First-principles data

r2SCAN+rVV10 run on MgGaCl3 (magnesium gallium chloride) (R-3) finished: cell volume per atom = 25.5 Å³/atom
DFT (r2SCAN) run on lithium titanium oxyphosphate (P21/c) finished: r2SCAN high-frequency relative permittivity = 3.80
DFT (r2SCAN) run on K3ZnF5 (potassium zinc fluoride) (P4/mmm) finished: cell volume per atom = 16.3 Å³/atom
DFT (r2SCAN) run on KCu4Sn2 intermetallic (R-3m) finished: formation energy = -0.06 eV/atom
hybrid DFT (HSE06) run on BaPtBe intermetallic (Cmce) finished: computed band gap = 0.00 eV
r2SCAN+rVV10 run on Rb2AgSbCl6 (P21/c) finished: formation energy = -1.53 eV/atom
r2SCAN+D4 run on yttrium triiodide (R-3) finished: cell volume per atom = 43.5 Å³/atom; vs experiment: volume 42.23 Å³/atom (293 K, diffraction)
r2SCAN+rVV10 run on WOSe2 (Cmme) finished: net spin moment = 0.00 μ_B/atom
DFT (r2SCAN) run on Ac2IF5 (P-3m1) finished: cell volume per atom = 20.0 Å³/atom
the study of doping limits (r2SCAN+rVV10, against HSE06's band edges) run on BaYCuTe3 (barium yttrium copper telluride) (Cmcm) finished: p-type doping limit above the VBM = -0.37 eV, n-type Fermi-level pinning position below the conduction band edge = 0.31 eV
DFT (r2SCAN) run on LuY2Pt (P21/c), interstitial H finished: E_bind (single H interstitial) = 1.01 eV, relaxation volume Ω_rel of an interstitial hydrogen atom = 2.2 Å^3, net spin moment change of the simulation cell after inserting one hydrogen atom = -0.78 μB
DFT (r2SCAN) run on LiMgPd intermetallic (Cmmm), (010) face finished: workfunction = 2.70 eV
r2SCAN+rVV10 run on NaYMgCl6 (sodium yttrium magnesium chloride) (R3) finished: formation energy = -2.41 eV/atom
DFT (r2SCAN) run on PdZnP (palladium zinc phosphide) (Pnma) finished: mass density = 7.40 g/cc, decomposition energy ΔE_d (compound minus competing phases) = 223 meV/atom, cohesive energy E_c = 3.27 eV/atom, DOS at E_F = 0.37 per eV per atom
r2SCAN+rVV10 run on thorium chloride (I41/amd) finished: formation energy = -2.58 eV/atom; vs experiment: formation enthalpy -1186.2 kJ/mol (298 K)
r2SCAN+rVV10 run on Cs2CdS2 (cesium cadmium sulfide) (Ibam) finished: mass density = 4.29 g/cc, decomposition energy ΔE_d (compound minus competing phases) = -37 meV/atom, cohesive energy E_c = 3.02 eV/atom
DFT (r2SCAN) run on LiAlSnO4 (lithium aluminum tin oxide) (Imma), (010) face finished: surface energy γ = 1.49 J/m^2
PBEsol ΔSCF, scaled to measurement run on CaSiN2 (P212121) finished: predicted lowest Ce³⁺ 4f → 5d excitation energy = 2.52 eV
DFT (r2SCAN) run on Mg3Pd5 intermetallic (Pbam), (001) face finished: surface energy γ = 1.37 J/m^2
r2SCAN, with faces that a learned potential relaxed and DFT didn't run on Ba2Pt2BeI2 (barium platinum beryllium iodide) (I4/mmm) finished: energy of formation of a 5 nm nanocrystal based on surface slabs optimised with an ML potential instead of DFT = -1.148 eV/atom
DFT (r2SCAN) run on SrLuPd2 intermetallic (Fm-3m) finished: formation energy = -0.63 eV/atom
r2SCAN+rVV10 run on Cd4Ge3Se10 (C2) finished: computed band gap = 1.63 eV
HSE (33% exact exchange) defect energies in mass action run on GaP, doped with 10^17.05 cm⁻³ Zn, grown at 800 °C with anion share 0.7 finished: base-10 logarithm of the hole concentration per cm³ = 17.02, log10 of the solubility limit in cm⁻³ = 18.91, dopant chemical potential relative to saturation = -0.790 eV
r2SCAN+U (on a learned potential's structures, which DFT didn't relax again where its forces were small, with any size correction from that potential's own relaxations) run on Li2Cr3VO8 (R-3m) finished: Li migration energy E_m (vacancy mechanism) = 0.27 eV